## MgCdAt₄ (P222₁), superlattice period 4 + 4
HSE06 results
atomic volume: 49 Å³ per atom

## In₂Cu₅Ir₅ (P2/m), superlattice period 1 + 1
r²SCAN results
atomic volume: 14 Å³ per atom

## NaCuMnTeSe (P3m1), superlattice period 2 + 2
PBEsol results
maximum atom-resolved spin moment: 4.118 Bohr magnetons

## Lu2SbAs (R-3m)
SOGGA11 results
calculated bandgap: 0.0 eV

## HfTiCo₂B₆ (Amm2), superlattice period 1 + 1
r²SCAN results
density of electronic states g(E) within roughly 0.4 eV on either side of the Fermi level: 0.221 states/eV per atom

## NiAs-type BaO (P63/mmc)
PBEsol results
G_Hill: 29.93 GPa
polycrystalline Young's modulus (Hill): 79.38 GPa
single-crystal elastic constant C11: 115.0 GPa
single-crystal elastic constant C12: 67.21 GPa
single-crystal elastic constant C13: 37.85 GPa
single-crystal elastic constant C33: 171.8 GPa
measured: BaO (Fm-3m): shear modulus 35.4 GPa

## KHSO₃ (P1̄)
r²SCAN results
remark: doubtful
directional harmonic mean hole mass ⟨1/mh*⟩⁻¹: 4.437 m_0

## Ag2SnAsSe2S2 (P1), 1 + 1 superlattice
PBEsol results
atomic volume: 20 Å³ per atom

## VZnAl₂ (I4̄m2)
PET-OMAD-S (machine-learned potential) results
G_Hill: 81.08 GPa
polycrystalline Young's modulus (Hill): 199.3 GPa
single-crystal elastic constant C11: 199.3 GPa
single-crystal elastic constant C12: 116.9 GPa
single-crystal elastic constant C13: 64.58 GPa
single-crystal elastic constant C33: 215.6 GPa

## CsKCAs₂ (C2/m), superlattice period 2 + 2
HSE06 results
calculated bandgap: 1.8 eV

## ZrSeHI, sheet, two layers, parallel, Se over Zr
vdW-DF-cx results
adhesion energy between the two layers: 0.330 J m-2

## HfFeAg₄ (F4̄3m)
PBEsol results
density of electronic states g(E) within roughly 0.4 eV on either side of the Fermi level: 1.163 states/eV per atom
spin polarisation in the vicinity of the Fermi level: -57.42 %
max. Γ phonon freq. (computed cell): 316.2 1/cm
maximum atom-resolved spin moment: 2.868 Bohr magnetons

## chalcopyrite CuBSe₂ (I4̄2d)
SevenNet-0+D3(BJ) (machine-learned potential) results
atomic volume: 17 Å³ per atom

## CdHgS₂ (R3m)
r²SCAN results
directional harmonic mean hole mass ⟨1/mh*⟩⁻¹: 0.178 m_0

## BaPt2Cu2Au (Cccm)
r2SCAN+rVV10 results
ΔHf: -0.4 eV/atom

## Zr₄CuP (P4/mcc)
MS-B86bl results
remark: doubtful: it includes the strain energy of another functional's geometry
ΔHf: -0.6 eV/atom

## LaYNi2Au (Pmma), 2 + 2 superlattice
PET-OMat-S (machine-learned potential) results
G_Hill: 25.42 GPa
polycrystalline Young's modulus (Hill): 68.87 GPa
Poisson's ratio (Hill): 0.355
polycrystalline P-wave velocity: 3.589 km/s
S-wave velocity of the polycrystalline material: 1.703 km/s
Debye characteristic temperature from elastic data: 208.2 K

## Sb₂SSe₂, sheet
rev-vdW-DF2 results
conduction band minimum below the vacuum level: 5.0 eV

## Mn2FeGe (F-43m)
optB86b-vdW results
remark: doubtful
magnetic moment per atom: 0.5 μB per atom

## indium(I) bromide (InBr) (Fm3̄m)
HSE06 results
atomic volume: 38 Å³ per atom
measured: InBr (Cmcm): volume 32.67 Å³/atom (diffraction)

## MoWSiGe₃ (Amm2), superlattice period 1 + 1
LDA results
density of electronic states g(E) within roughly 0.4 eV on either side of the Fermi level: 0.237 states/eV per atom

## NbVTe₄ (P3̄m1), superlattice period 1 + 1
rev-vdW-DF2 results
density of electronic states g(E) within roughly 0.4 eV on either side of the Fermi level: 0.771 states/eV per atom
spin polarisation in the vicinity of the Fermi level: 18.64 %
maximum atom-resolved spin moment: 0.936 Bohr magnetons

## americium oxybromide (AmOBr) (P4/nmm)
PBEsol results
ΔHf: -2.7 eV/atom
measured: formation enthalpy -887 kJ/mol, or -3.0644 eV/atom (298 K)

## Mn2CoIrPt4 (P4/mmm), 1 + 1 superlattice
PET-OMat-S (machine-learned potential) results
single-crystal elastic constant C44: 140.7 GPa
Poisson's ratio (Hill): 0.135
polycrystalline P-wave velocity: 3.972 km/s
S-wave velocity of the polycrystalline material: 2.581 km/s
Debye characteristic temperature from elastic data: 348.2 K